Simulation summary

Q: What does HSE give for a neutral O vacancy (site 3 of 8) in VS2O8 (R3) (33-atom cell) (remark: doubtful)?
A: The computed max. energy gap near EF is 2.500 eV.

Task: estimate the GGA-PBEsol result for the (100) facet of Ga2AlBi3 (I-4m2, tetragonal) (4.5 Å slab).
Answer: average nearest-neighbor distance 2.709 Å, height difference between the highest and lowest nuclei in the film 3.103 Å and smallest interatomic separation 2.702 Å

Q: What does PBE+D3(BJ) give for ScBi2SbTe6 (Cm, monoclinic)?
A: The volume per atom is 31.9 A^3/atom.

Task: estimate the SevenNet-0 (machine-learned potential) result for the (100) facet of Ga2BAsSb2 (Imm2, orthorhombic) (4.0 Å slab).
Answer: surface energy γ 0.27 J/m^2

Task: estimate the r²SCAN result for ZrTiH4 (C2/m) (remark: doubtful: the average over energy may be far from the value at the Fermi level itself, and can even change the other way).
Answer: DOS within ~0.4 eV of EF 0.324 states/eV per atom

Q: What does PBE0@PBE give for the neutral point defect V_O (4-fold site) in monoclinic zirconium dioxide (P21/c, monoclinic) (24-atom supercell)?
A: The computed max. energy gap near EF is 3.200 eV and the computed electronic gap between occupied and empty levels is 2.676 eV.
As measured, undoped ZrO2 (P21/c) has a band gap of 5.5 eV.

Q: What does rSCAN give for AlGaO3 (Pm, monoclinic) (remark: doubtful: it includes the strain energy of another functional's geometry)?
A: The ΔEf is -2.58 eV atom⁻¹.

Task: estimate the GGA-PBEsol result for the point defect As_O (site 4 of 4) in ordered Hf0.25Zr0.5Ti0.25O2 (P2, monoclinic) (x_As = 4.17%).
Answer: a 5.654 Å, lattice parameter b 5.587 Å, unit cell dimension c 5.869 Å, mean dopant-site bond length (CN = 3) 2.554 Å and ΔV_atom/V_atom 1.616 %

Q: What does GGA-PBE give for a film, in (001) orientation, of AuCuFe2Bi2 (t ≈ 8 Å, outermost Bi atoms replaced with P)?
A: The computed bandgap is 0.00 eV.

Q: What does GGA-PBE give for the point defect Bi_Ti in TiGeO4 (Pnc2, orthorhombic) (substitution level 1/4)?
A: The ΔE_sub is 7.39 eV.

Task: estimate the HSE06@PBE result for a sheet of BiSb3Se3Te3 (Cm) (1 layer) (remark: doubtful).
Answer: E_vac − E_CBM 4.48 eV

Task: estimate the r²SCAN result for the point defect Pb_Sc in ScIn2AlO6 (R3, rhombohedral) (substitution level 1/4) (remark: doubtful).
Answer: net spin magnetization integrated over the cell 1 Bohr magnetons